First-principles data

[WC] AlRuLa2O6 (P4/mmm): N(E) within ~0.2 eV of E_F = 0.358 states/eV per atom
[SCAN] PtCo (Pm-3m): volume per atom = 13.5 A^3/atom; vs measured: PtCo (P4/mmm): volume 13.34 Å³/atom (diffraction)
[PBEsol] tetragonal TiBaO3, +2% equibiaxial strain in (001), other strain components zero: total energy per atom referenced to zero strain = 11.65 meV per atom, mean in-plane stress σ_∥ (positive = tensile) = 7.390 GPa
[PET-MAD-S 1.6 (machine-learned potential)] TiMoN2 (P-3m1): arithmetic mean of the Voigt and Reuss shear moduli = 181.0 GPa, modulus of elasticity (Hill average) = 447.3 GPa, single-crystal elastic constant C11 = 454.8 GPa, single-crystal elastic constant C12 = 140.3 GPa, single-crystal elastic constant C13 = 205.7 GPa, single-crystal elastic constant C33 = 552.6 GPa
[PBEsol] BiCsF4 (R-3m) (remark: doubtful: two programs disagree under PBEsol): lowest ω_opt(Γ) (< 0 if imaginary) = -44.52 1/cm
[PBE] CdI2-type PdTe2, at p = 1 GPa (remark: doubtful): mean Fermi velocity ⟨v_F⟩ = 5.916 10⁵ m/s, relative enthalpy ΔH (vs. pyrite-type phase) = -49.31 meV per atom
[r2SCAN] WO2, 2D sheet: CBM depth below vacuum = 5.04 eV
[PBE] Ti2LaKO6 (P4/mmm): formation enthalpy = -3.03 eV atom⁻¹
[PBE+D3(BJ)] beta-InSe (P63/mmc), +1.5% biaxial strain in the (0001) plane, other dimensions held: total energy per atom referenced to zero strain = 2.950 meV per atom, mean in-plane stress σ_∥ (positive = tensile) = 1.166 GPa
[MACE-MPA-0 (machine-learned potential)] MnP-type NiGe, uniaxially strained by +2.4% along [100]: total energy per atom referenced to zero strain = 2.148 meV per atom, axial stress under uniaxial loading (tensile positive) = 2.103 GPa
[CHGNet 0.3.0+D3(BJ) (machine-learned potential)] SnF2Br2 (Cmmm): volume per atom = 29.9 A^3/atom
[r2SCAN+D3(BJ)-ATM+SOC] Zr8Mo4CN3 (P-3m1) (remark: doubtful: it includes the strain energy of another functional's geometry): formation enthalpy = -0.63 eV atom⁻¹
[PBE] NiRbCl3 (P63/mmc): volume per atom = 26.2 A^3/atom; vs measured: volume 24.74 Å³/atom (diffraction)
[PBEsol] NiCoRu (C2/m), uniaxially strained by -1.5% along [010]: volume per atom = 11.4 A^3/atom
[PBE] MoCrN2 (P-3m1), P-3m1 ordering, 62% unlike pairs: near-E_F spin polarization = -0.05 %
[PBE] tetragonal Al3Zr, at p = 6 GPa: N(E) within ~0.2 eV of E_F = 0.259 states/eV per atom